With DFT-PBEsol, we obtain for spinel cadmium ferrite a net spin moment of 0.29 Bohr magnetons per atom.
With AM05, we obtain for Na2IrO3 (space group C2/m) a net spin moment of 0.17 Bohr magnetons per atom.
Calculations on FeSb2O4 (space group P42/mbc) with optB86b-vdW (remark: in its own antiferromagnetic order) yield a net spin moment of 0.00 Bohr magnetons per atom.
With revTPSS, we obtain for L12 ScPt₃ a net spin moment of 0.00 Bohr magnetons per atom.
With DFT-r2SCAN, we obtain for Fe3P (space group I-4) a net spin moment of 1.74 Bohr magnetons per atom. Experiment gives it a net moment of 1.38 μB/atom (extrapolated to 0 K, from the saturation magnetisation, on bulk and powder samples).
With AM05, we obtain for Rb2CuCl4 (space group Cmce) a net spin moment of 0.14 Bohr magnetons per atom.
Calculations on europium oxysulfate (space group C2/c) with revPBE+D3 yield a net spin moment of 1.33 Bohr magnetons per atom.
With revPBE, we obtain for CrB (space group Cmcm) a net spin moment of 0.00 Bohr magnetons per atom.